We ran r²SCAN on CaHfTe3 (Pnma, No. 62) (remark: doubtful: it includes the strain energy of another functional's geometry) and found that its formation energy is -1.26 eV/atom.
When the (0001) surface of α-quartz GeO2 (P3221) (15.2 Å film) is calculated with PBEsol, the average nearest-neighbor distance is 1.747 Å, the film thickness (nucleus to nucleus) is 12.66 Å and the minimum distance between any two atoms is 1.738 Å.
We ran LDA on the point defect Si_P in CuAu-ordered In0.5Ga0.5P (P-4m2, No. 115) (on 1 of 16 sublattice sites) (remark: doubtful: it includes the strain energy of another functional's geometry) and found that its substitution energy is 1.61 eV.
We ran PBEsol on ordered Zr0.5Ti0.5N (Pmmn, No. 59) and found that its formation energy is -1.91 eV/atom.
We ran PBEsol on a (100)-oriented MnSTe surface (Pca21, No. 29) (film thickness 5.9 Å) and found that its calculated bandgap energy is 0.00 eV.
When the (010) surface of HfZrTiN3 (Imm2) (6.7 Å film) is calculated with PBE, the average nearest-neighbor distance is 2.163 Å, the film thickness (nucleus to nucleus) is 4.657 Å and the minimum distance between any two atoms is 2.041 Å.
When the point defect Ba_Ca in orthorhombic CaH2 (on 1 of 8 sublattice sites) is calculated with PBEsol, the calculated largest spacing between adjacent energy levels near the Fermi level is 2.609 eV and the calculated ε(lowest unoccupied) − ε(highest occupied) is 2.609 eV.
In the lab, bulk Bi2Se2Te (alloy, R-3m) shows a band gap of 0.25 eV (ARPES at 10-80 K). We ran LDA on a sheet of skippenite (Bi2Se2Te) (R-3m) (1 layer) and found that its calculated bandgap energy is 1.07 eV.
When Al2B2As3Sb (Cm) is calculated with PBEsol, the formation energy is 0.06 eV/atom.
When the (10-10) surface of L11 PtCu (R-3m) (6.3 Å film) is calculated with MEAM (force field), the surface energy σ is 1.71 J/m2.
We ran MACE-MPA-0 (machine-learned potential) on Pb2CaWO6 (I4/m, No. 87) and found that its highest Γ-point phonon frequency of the simulation cell is 779.8 cm⁻¹.
We ran LDA on a neutral N vacancy in MoN (P63/mmc) (under -0.8% of biaxial strain in the (0001) plane, 32-atom cell) and found that its electronic density of states near the Fermi level (within about 0.4 eV) is 0.412 states/eV per atom.
We ran PBEsol on an ultrathin sheet of MoS2 and found that its electron affinity is 4.16 eV.
We ran r²SCAN on Cd3SeTe2 (Imm2, No. 44) and found that its formation energy is -0.62 eV/atom.
We ran PBEsol on a neutral Si vacancy (next to 4 Ni, 2 Pt and 4 Si) in PtNiSi2 (P4mm) (32-atom cell, from the pure elements) and found that its formation energy E_f is 1.01 eV.
When the neutral point defect V_Zn in BeZnO2 (I-42d, No. 122) (32-atom host supercell) is calculated with PBEsol+D3, the calculated largest spacing between adjacent energy levels near the Fermi level is 2.236 eV and the calculated ε(lowest unoccupied) − ε(highest occupied) is 0.222 eV.